Calculated properties

Au2In3Pd (space group R3m, #160), at p = 2 GPa
functional: GGA-PBE
volume: 22.4 A^3/atom

Cs4LiAgV2O8 (space group Cm), -1.5% uniaxial strain along [100]
functional: GGA-PBEsol
lattice constant a: 12.18 angstrom
b-axis length: 6.030 angstrom
c lattice constant: 8.372 angstrom
mass density: 4.732 g/cm³
mean nearest-neighbour distance: 2.085 angstrom
minimum distance from Li to its nearest neighbors: 1.932 angstrom

HfN2Zr (space group P-6m2, #187), (0001) plane strained biaxially by -0.8%
functional: PET-OMat-S (machine-learned potential)
volume: 11.8 A^3/atom

LiMgSb (space group P4/nmm, #129)
functional: optB88-vdW
elastic modulus C33: 65.49 GPa
elastic modulus C44: 31.72 GPa

Mg4O8SiSn (space group F-43m, #216), (001) plane strained biaxially by -1.5%
functional: GGA-PBE
ε(0): 9.8

B4 OZn, uniaxially strained by +0.75% along [11-20]
functional: PBE+D3
lowest zone-centre optic mode frequency (negative when imaginary): 110.9 cm-1

AuSb4 (space group C2/c, #15)
functional: PET-OMAD-S (machine-learned potential)
shear modulus (VRH average): 14.53 GPa
E_Hill: 40.22 GPa
ν_H: 0.384
speed of sound (longitudinal, polycrystalline): 2.994 km/s
transverse sound velocity v_t of the polycrystalline aggregate: 1.299 km/s
elastic-constant Debye temperature T_D: 146.7 K

Al2NP (space group R3m, #160), uniaxially strained by -2.25% along [0001]
functional: GGA-PBE
lattice constant a: 3.500 angstrom
c lattice constant: 17.08 angstrom
mass density: 2.720 g/cm³
mean nearest-neighbour distance: 2.028 angstrom
minimum distance from Al to its nearest neighbors: 1.891 angstrom
maximum first-shell bond length around aluminum: 2.079 angstrom

double perovskite Ba2NaO6Re, lattice parameters set to Ba2InReO6 values
functional: GGA-PBE
mean nearest-neighbour distance: 2.138 angstrom
mean distance between the sodium site and the 6 closest atoms: 2.271 angstrom

Co8Ta3Ti (space group P-4m2, #115)
functional: GGA-PBEsol
volume: 12.1 A^3/atom

Ga5Pb3 (space group C222, #21)
functional: r²SCAN
density of states N(E) averaged over approximately E_F ± 0.2 eV: 0.426 states/eV per atom

O3SiZn (space group R32, #155)
functional: rigid-ion Morse (force field)
bulk modulus B: 220 GPa
experiment: O3SiZn (ilmenite): bulk modulus = 216 GPa (K' assumed 4, static compression XRD)

Br5ClCs2Pb2 (space group Fmm2, #42), (010) plane strained biaxially by -0.8%
functional: rev-vdW-DF2
hole effective mass (harmonic mean over directions): 0.234 m0

cubic perovskite O3PbTi, Pm-3m starting model
functional: GW (G0W0@PBE)
theoretical lowest direct bandgap: 2.840 eV

Nb5P6Ta (space group Imm2, #44), (010) plane strained biaxially by +2.4%
functional: GGA-PBE
density of states N(E) averaged over approximately E_F ± 0.4 eV: 0.276 states/eV per atom
total energy per atom referenced to zero strain: 16.89 meV per atom
average of the two in-plane principal stresses (tension taken as positive): 7.060 GPa

ZnCdCu4Si2Se8 (space group Pm)
functional: PET-OMat-S+D3(BJ) (machine-learned potential)
remark: without LO-TO splitting
ω_max(Γ): 417 cm-1

kutnahorite (C2CaMnO6)
functional: B3LYP
maximum local spin moment: 4.573 μB

SeV (space group Cmcm, #63), under +1.5% shear between [010] and [001]
functional: GGA-PBEsol
mean nearest-neighbour distance: 2.544 angstrom
minimum distance from V to its nearest neighbors: 2.538 angstrom
maximum first-shell bond length around vanadium: 2.579 angstrom

MgSe2Zn (space group R3m, #160)
functional: GGA-PBE
theoretical bandgap energy: 1.62 eV

BiGeInTe4, 2D sheet, ε_biax = -0.5% in plane
functional: LDA
remark: doubtful: the k-points may have missed a band edge, or a crossing of bands
hole effective mass (harmonic mean over directions): 0.282 m0

cubic GeMg2, lattice parameters set to Mg2Si values
functional: GGA-PBE
elastic modulus C11: 116.4 GPa
elastic modulus C12: 26.04 GPa
elastic modulus C44: -0.75 GPa
experiment: unstrained GeMg2 (Fm-3m): C11 = 118 GPa (single crystal, 298 K, adiabatic), C12 = 23 GPa, C44 = 46.5 GPa (sound velocities)

O4SiSn (space group P2, #3), (001) plane strained biaxially by -1%
functional: GGA-PBE
maximum first-shell bond length around silicon: 1.653 angstrom
strain perpendicular to the (001) plane: 0.552 %

cubic perovskite O3SrTi, uniaxially strained by +1.6% along [111]
functional: GW (G0W0@PBE)
theoretical lowest direct bandgap: 3.555 eV
experiment: unstrained O3SrTi (Pm-3m): smallest direct gap = 3.74 eV (photoelectrolysis quantum efficiency)

SSeW, 2D sheet, uniaxial strain ε_yy = +1%, y in-plane and ⊥ shortest lattice vector
functional: RPBE
electron affinity: 3.53 eV

AlNi6Ru (space group P4/mmm, #123)
functional: SevenNet-0 (machine-learned potential)
elastic modulus C44: 103.2 GPa
ν_H: 0.350
speed of sound (longitudinal, polycrystalline): 6.007 km/s
transverse sound velocity v_t of the polycrystalline aggregate: 2.887 km/s
elastic-constant Debye temperature T_D: 429.4 K

Bi2PbSe4, 2D sheet, ε_yy = +3%, other strain components zero, y in-plane and ⊥ shortest lattice vector
functional: GGA-PBEsol
theoretical bandgap energy: 0.61 eV

double perovskite CrFeLa2O6 (space group R-3, #148), -3% strain along [0001], no Poisson relaxation
functional: AM05
remark: not the ground state
density of states N(E) averaged over approximately E_F ± 0.2 eV: 0.571 states/eV per atom
DOS spin polarization near E_F: 18.95 %
maximum local spin moment: 3.778 μB

GeNi2Pd2Si3 (space group Pm, #6), (001) plane strained biaxially by +3%
functional: WC
volume: 14.1 A^3/atom

ClCu3S3Te (space group R3m, #160), +3% biaxial strain in (0001), no Poisson relaxation
functional: GGA-PBEsol
remark: without LO-TO splitting
ω_max(Γ): 325 cm-1
experiment: unstrained ClCu3S3Te (R3m): highest zone-centre phonon = 359 cm⁻¹ (powder, Raman)

As5Bi3 (space group R3m, #160), at p = 3 GPa
functional: PW91
remark: doubtful
density of states N(E) averaged over approximately E_F ± 0.2 eV: 0.078 states/eV per atom

K2SeBr6 (space group Fm-3m), +2% uniaxial strain along [110]
functional: HSE06@PBE
theoretical lowest direct bandgap: 2.823 eV

Ge3S2Se (space group P-3m1, #164)
functional: r²SCAN
volume: 20.4 A^3/atom